Measurements on NaCl (Fm-3m) at ambient pressure find a volume of 22.19 Å³/atom (diffraction). At the GGA-PBEsol level, sodium chloride (at 2 GPa) shows a cell volume per atom of 20.5 Å³/atom.

As measured, Os (P63/mmc) at ambient pressure has a volume of 13.99 Å³/atom (diffraction). At the GGA-PBEsol level, osmium [P63/mmc] (at 3 GPa) shows a cell volume per atom of 13.8 Å³/atom.

At the PET-OMAD-S+D3(BJ) (machine-learned potential) level, wurtzite GeC [P63mc] (at 3 GPa) shows a cell volume per atom of 11.5 Å³/atom.

Measurements on AlAs (F-43m) at ambient pressure find a volume of 22.67 Å³/atom (diffraction). At the GGA-PBE level, zinc-blende AlAs [F-43m] (at 3 GPa) shows a cell volume per atom of 22.5 Å³/atom.